First-principles data

| Compound | Symmetry | System | Method | Remark | Result | lab value |
|---|---|---|---|---|---|---|
| ordered Sn0.2Si0.8C | I-4m2 | +5.4% shear strain between [100] and [001] | r2SCAN | without LO-TO splitting | highest zone-center phonon 901 cm⁻¹ | - |
| ordered Sn1.5Ge0.5C | P3m1 | - | r²SCAN+rVV10 | - | density of states within about 0.4 eV of the Fermi level 0.148 states/eV per atom | - |
| ordered Sn0.5GeSi1.5N4 | Pm | at 10 GPa | PBEsol | - | lowest optical phonon at the zone centre (negative if imaginary) 68.46 cm⁻¹; mean electronic relative permittivity 5.062; long-wavelength refractive index (mean over directions) 2.250 | - |
| PbGeO3 | R32 | - | PBE+D3(BJ) | - | hole mass (harmonic mean over directions) 0.795 m_e | - |
| Cu4ScGa3O8 | P-3m1 | - | PBE | - | density 5.605 g/cm³; mean distance to the nearest neighbour 1.907 Å; lattice constant a 3.072 Å; lattice constant c 23.07 Å; mean distance from the Sc site to its 6 nearest neighbours 2.082 Å | - |
| RuNiBr6 | - | sheet | PBE | - | electron affinity 5.5 eV | - |
| Cd2SnSe2Te | P3m1 | at 6 GPa | PBE | - | lattice constant a 4.102 Å; lattice constant c 9.967 Å; density 7.192 g/cm³; mean distance to the nearest neighbour 2.854 Å; shortest distance from Sn to its first shell of neighbours 2.917 Å; longest distance from Sn to its first shell of neighbours 3.032 Å | - |
| NaBiS2 | R-3m | +3% uniaxial strain along [11-20] | HSE03 | - | calculated smallest direct gap 2.035 eV | NaBiS2 (alloy, Fm-3m): band gap = 1.4 eV (nanostructure, optical absorption) |
| ZnTe2O5 | Pbcn | - | PBE | - | calculated band gap 2.3 eV | - |
| Ba2ScNbO6 | Pmm2 | -1.2% biaxial strain in the (010) plane | PBEsol | - | volume 14 Å³ per atom | - |
| Na2LiBi3S6 | P2/m | - | PET-MAD-S 1.6 (machine-learned potential) | - | volume 22 Å³ per atom | - |
| ordered Mg0.5Hg0.5Al2O4 | F-43m | - | MACE-MPA-0 (machine-learned potential) | - | longitudinal speed of sound in a polycrystal 7.144 km/s; transverse speed of sound in a polycrystal 3.701 km/s; elastic Debye temperature 562.0 K | - |
| TiNiSi4 | Amm2 | at 2.5 GPa | r2SCAN | - | lattice constant a 3.570 Å; lattice constant b 3.515 Å; lattice constant c 12.40 Å; density 4.673 g/cm³; mean distance to the nearest neighbour 2.437 Å; shortest distance from Ni to its first shell of neighbours 2.416 Å | - |
| NbCu | P-6m2 | - | PBE | - | volume 16 Å³ per atom | - |
| IrMn | Cmmm | - | r²SCAN+rVV10 | not the ground state | magnetic moment 2.1 μB per atom | - |
| Ni3Pd | Fm-3m | - | SCAN | doubtful: it includes the strain energy of another functional's geometry | formation energy 0.1 eV per atom | - |
| YAlN2 | P4/mmm | - | AM05 | - | electron effective mass 0.08 electron masses | - |
| Ni3CuIn2 | P-6m2 | at 6 GPa | PET-OMat-S (machine-learned potential) | - | volume 14 Å³ per atom | - |
| ordered Hf0.5Ti0.5O2 | P2_1/c | +6.75% shear strain between [001] and [010] | WC | - | electron effective mass 0.96 electron masses | - |
| ordered In0.5Al0.5Sb | P-4m2 | -0.75% biaxial strain in the (001) plane | PBE | - | lowest optical phonon at the zone centre (negative if imaginary) 51.15 cm⁻¹ | - |
| VB | Fm-3m | -2.25% uniaxial strain along [110], other dimensions held | LDA | - | mean distance to the nearest neighbour 2.082 Å; shortest distance from B to its first shell of neighbours 2.082 Å; longest distance from B to its first shell of neighbours 2.105 Å | - |
| benitoite-type BaZrSi3O9 | - | -3% biaxial strain in the (0001) plane | PET-MAD-S 1.6+D3(BJ) (machine-learned potential) | - | volume 14 Å³ per atom | - |
| Ni3Ga2Sb2 | C2/m | - | PET-OMat-S (machine-learned potential) | - | formation energy -0.2 eV per atom | - |
| Ti3Hf2C2N3 | R3m | +2.4% biaxial strain in the (0001) plane, other dimensions held | PBE | - | density of states within about 0.2 eV of the Fermi level 0.299 states/eV per atom; energy relative to the unstrained cell 22.78 meV/atom; mean in-plane stress, positive in tension 13.61 GPa | - |
| MgCl2 | - | two-dimensional (2D) nanosheet, on the lattice of MgBr2 | HSE06@PBE | - | electron affinity 2.2 eV | - |
| ordered PbSn0.5Ge0.5 | P-4m2 | - | LAK | - | volume 38 Å³ per atom | - |
| LuIn3 | Pm-3m | - | WC | - | density of states within about 0.2 eV of the Fermi level 0.414 states/eV per atom | - |
| ZrMoSe3Te | P3m1 | -2.4% biaxial strain in the (0001) plane | LDA | - | calculated band gap 0.0 eV | - |
| La2NAs | P3m1 | - | PBEsol | - | formation energy -1.0 eV per atom | - |
| Cd3SeTe2 | Cm | Cm order with 39% unlike pairs | PBEsol | - | lattice constant a 14.91 Å; lattice constant b 4.506 Å; lattice constant c 12.67 Å; density 5.787 g/cm³; mean distance to the nearest neighbour 2.724 Å; β of the conventional cell 115.1 ° | - |
| ordered Mg0.8Cd0.2Se | R3m | - | MACE-MPA-0 (machine-learned potential) | - | volume 28 Å³ per atom | - |
| double perovskite Ca2TiSiO6 | - | +3% biaxial strain in the (001) plane | PET-OMat-S (machine-learned potential) | - | volume 11 Å³ per atom | unstrained Ca2TiSiO6 (Fm-3m): volume = 10.17 Å³/atom (diffraction) |